* ordered Sn0.375Ge0.5625Si0.0625 in Cm, neutral point defect Vac_Sn (site 6 of 6), 32-atom host supercell, chemical potentials taken from the elemental phases: DFT (PBEsol) (remark: doubtful: it relaxed to a cell whose proportions differ from the given one's by over 8%) formation enthalpy 1.06 eV
* SrGe2O5 in P-1, neutral point defect Vac_Sr, 48-atom host supercell, chemical potentials taken from the elemental phases: HSE06 hybrid DFT (remark: doubtful: it includes the strain energy of another functional's geometry) formation enthalpy 10.47 eV
* SrY2F8(001) slab in C2, 15.4-Å-thick slab: DFT (PBEsol) calculated energy gap 6.53 eV
* Ir3Co11 in P-6m2, Au substituting for Co (site 5 of 6), 2.27% Au: DFT (PBEsol) (remark: doubtful: differences from other cells or methods may come from unequal k-meshes, smearings or other settings) cell spin magnetic moment 70.14 Bohr magnetons
* In4GaAlSb6 in Pmm2, Cd substituting for In (site 2 of 4), 1 in 8: r2SCAN meta-GGA lattice parameter along the a axis 5.559 angstrom, b 5.852 angstrom, c 9.605 angstrom, average of the 8 shortest interatomic distances from the doping site 3.159 angstrom, per-atom volume change ΔV/V_0 -0.622 %
* Ti2RuAu in P4/mmm: r²SCAN+SOC density of states within about 0.2 eV of the Fermi energy 0.910 states/eV per atom, ⟨v_F⟩ 3.229 10⁵ m/s
* La4CoSnBi in P21/m, neutral point defect Vac_La (next to 2 Bi, 1 Co, 4 La and 3 Sn), 28-atom host supercell, chemical potentials taken from the elemental phases: TM (remark: doubtful: it includes the strain energy of another functional's geometry) formation enthalpy 3.37 eV
* Ca3LaNi8 in R3m, neutral point defect Vac_Ca (next to 4 Ca and 12 Ni), 36-site supercell: HISS density of states within about 0.4 eV of the Fermi energy 0.353 states/eV per atom
* V3Mo8 in C2/m, (100) surface, 4.7 Å film: HSE06 hybrid DFT density of states within about 0.2 eV of the Fermi energy 0.704 states/eV per atom
* B20 ruthenium monosilicide: HSEsol calculated largest energy gap near the Fermi level 0.750 eV, calculated HOMO-LUMO energy gap ΔE_HL 0.750 eV [measured: band gap 0.31 eV (activated resistivity)]
* MoCo5 in P-62m: r2SCAN meta-GGA (remark: doubtful) density of states within about 0.2 eV of the Fermi energy 0.982 states/eV per atom, spin polarisation in the vicinity of the Fermi level -38.52 %, maximum site-projected spin moment 1.608 Bohr magnetons
* TiAu2 in I4/mmm, point defect Sc_Ti, site fraction 1/9: r²SCAN+D3(BJ) density of states within about 0.4 eV of the Fermi energy 0.478 states/eV per atom, spin polarisation in the vicinity of the Fermi level 38.94 %, cell spin magnetic moment 4.048 Bohr magnetons, maximum site-projected spin moment 0.499 Bohr magnetons
* GdH3 in P-3c1, neutral Gd vacancy, 24-atom cell: HISS density of states within about 0.4 eV of the Fermi energy 0.058 states/eV per atom, cell spin magnetic moment 34.1 Bohr magnetons, maximum site-projected spin moment 6.923 Bohr magnetons
* Ag2CdSnS4 in Pmn21, Zn substituting for Ag, 1 in 8: DFT (PBEsol) substitution energy E_sub -0.42 eV
* Co3PdNi2 in P4/mmm, (110) surface, 5.3 Å film: DFT (PBEsol) magnetic moment 1.25 μB/atom
* Pt4Zn3Al in C2/m, point defect Li_Zn (next to 4 Al and 8 Pt), site fraction 1/12: DFT-LDA (remark: doubtful) density of states within about 0.4 eV of the Fermi energy 0.208 states/eV per atom
* TiNb4Mo5 in P4/mmm: HSEsol calculated energy gap 0.00 eV
* LiCl in P42/mnm, (101) surface, 10.1 Å film: DFT-LDA E_vac − E_VBM 7.59 eV
* TaW2Mo2 in R-3m: HISS density of states within about 0.2 eV of the Fermi energy 0.323 states/eV per atom
* Hf2Ge in I4/mcm, point defect Li_Ge, site fraction 1/8: r²SCAN+SOC density of states within about 0.4 eV of the Fermi energy 0.550 states/eV per atom
* Sr2ScZrO6 in P21/c, (010) surface, 5.8 Å film: r2SCAN meta-GGA work function 5.80 eV
* Pd3SbO8 in R-3m, neutral point defect H_i, 24-atom host supercell, chemical potentials taken from the elemental phases: MACE-MPA-0 (machine-learned potential) formation enthalpy -0.96 eV
* MoNi8 in I4/mmm, neutral H interstitial, 27-atom cell, Mo-rich: MACE-MPA-0 (machine-learned potential) formation enthalpy -0.14 eV
* IrPdGe2 in Pmn21: r2SCAN meta-GGA density of states within about 0.4 eV of the Fermi energy 0.213 states/eV per atom
* EuTiO3Cl, slab model of the (100) surface, thickness ~9 Å, S replacing the outermost O atoms: DFT (PBEsol) magnetic moment 1.00 μB/atom
* NaAlSe2 in I-42d, neutral point defect Al_Na, 32-atom host supercell, chemical potentials taken from the elemental phases: DFT-LDA (remark: doubtful: it includes the strain energy of another functional's geometry) formation enthalpy 2.83 eV
* magnesium orthogermanate in Pbam: HSE06 hybrid DFT lattice parameter along the a axis 5.060 angstrom, b 9.234 angstrom, c 2.897 angstrom, theoretical density 4.545 g/cm³, ⟨d_NN⟩ 1.930 angstrom, minimum nearest-neighbour distance 1.878 angstrom [measured: Mg2GeO4 (olivine, Pnma): density 4.018 g/cm³ (298 K)]
* akimotoite (magnesium metasilicate), point defect Y_Mg, site fraction 1/8: PBEsol+SOC cell spin magnetic moment 0.925 Bohr magnetons, maximum site-projected spin moment 0.499 Bohr magnetons, magnitude of the largest atomic orbital magnetic moment 0.073 Bohr magnetons
* Ir2AuSi2(101) slab in I4/mmm, 6.9-Å-thick slab: HSE06 hybrid DFT density of states within about 0.2 eV of the Fermi energy 0.321 states/eV per atom
* Fe8Ni in I4/mmm, (110) surface, 11.9 Å film: r2SCAN meta-GGA work function 4.90 eV
* La3Al3Ga in Imm2: r2SCAN meta-GGA formation energy from the elements -0.53 eV atom⁻¹
* Mg5Y(101) slab in P4/mmm, 10.0-Å-thick slab: HSE06 hybrid DFT density of states within about 0.2 eV of the Fermi energy 0.613 states/eV per atom